Calculated properties

r²SCAN predicts that rock-salt InN [Fm-3m] has a volume of 13 Å³ per atom. In the lab, InN (P63mc) shows a volume of 15.39 Å³/atom (diffraction).

PET-OMat-S (machine-learned potential) gives hcp Ag ((0001) biaxial strain, ε = -3%) a volume of 17 Å³ per atom. Experimentally, unstrained Ag (P63/mmc) has a volume of 17.81 Å³/atom (diffraction).

PBEsol predicts that wurtzite MgTe (under uniaxial strain of +3% in the [1-100] direction) has a mean transverse strain of -1.064 %.

RPBE gives Mg2HgSe3 [P-3m1, no. 164] (constrained to the PbMg2Se3 lattice) (remark: without LO-TO splitting) a top optical phonon of 278 cm⁻¹.

PET-OMAD-S (machine-learned potential) gives zinc-blende SnGe a volume of 29 Å³ per atom.

PW91 predicts that a two-dimensional crystal of AgP2BiSe6 (remark: doubtful) has an electron affinity of 4.3 eV.

PBEsol gives Ag2GaAlS4 [I-4] a bulk modulus of 74 GPa.

PW91 predicts that AlTa8TiC6 [P-6m2, no. 187] has a net moment of 0.0 μB per atom.

PBEsol gives RuW [Imma, no. 74] an energy of formation of 0.1 eV per atom.

PBE predicts that MnMgSSe [R3m, no. 160] (remark: not the ground state; doubtful: it includes the strain energy of another functional's geometry) has an energy of formation of -0.9 eV per atom.

PBEsol gives GaP [R-3m, no. 166] (remark: without LO-TO splitting) a top optical phonon of 459 cm⁻¹. In the lab, GaP (zincblende, F-43m) shows a highest zone-centre phonon of 365 cm⁻¹ (quoted experimental phonon frequency).

MACE-MPA-0+D3(BJ) (machine-learned potential) gives AlScO3 [R32, no. 155] ((11-20) biaxial strain, ε = +1.5%) an energy relative to the unstrained cell of 4.817 meV/atom and a mean in-plane stress, positive in tension of 4.981 GPa.

PBEsol predicts that Sn2Cd2AsP3 [Pc, no. 7] has a calculated band gap of 0.0 eV.

MACE-MPA-0 (machine-learned potential) predicts that SnZrS4 [Imma, no. 74] has a volume of 24 Å³ per atom.

PBE+D3 predicts that AlNa3SiSe [Ima2, no. 46] has a calculated band gap of 0.7 eV.

r2SCAN+D4 predicts that InB2N2P [P3m1] has a density of states within about 0.2 eV of the Fermi level of 0.122 states/eV per atom.